Computed values

formula	space group	case	theory	calculated minimum direct energy gap [eV]	experimental value
In2Te5	No. 87	-	HSE06	1.419	-
tetragonal BaTiO3	-	-2% biaxial strain in the (001) plane	TPSS	2.686	unstrained BaTiO3 (tetragonal, P4mm): smallest direct gap = 3.05 eV (single crystal, 298 K, from k^2 extrapolation, optical absorption edge)
enargite Cu3AsS4	-	+1.5% biaxial strain in the (001) plane	HSE06	0.582	unstrained Cu3AsS4 (Pmn21): smallest direct gap = 1.44 eV (optical and photocurrent spectra)
ScTaO4	No. 4	+1% uniaxial strain along [100]	GW (G₀W₀@PBE)	4.604	-
alpha-Al2O3	-	at 15 GPa	GW (G₀W₀@PBE)	9.616	Al2O3 (hR10, R-3c) at ambient pressure: band gap = 8.7 eV (ceramic, >99% purity)
Mg2CdZnS4	I-42m	+2.4% biaxial strain in the (001) plane	LDA	1.939	-
MgZnO2	No. 156	+1.6% uniaxial strain along [0001]	GW (G₀W₀@PBE)	3.359	MgZnO2 (alloy, P63mc): band gap = 4.5 eV (film)
In4Ga3AlN8	No. 6	+4.5% shear strain between [001] and [010]	AM05	0.492	-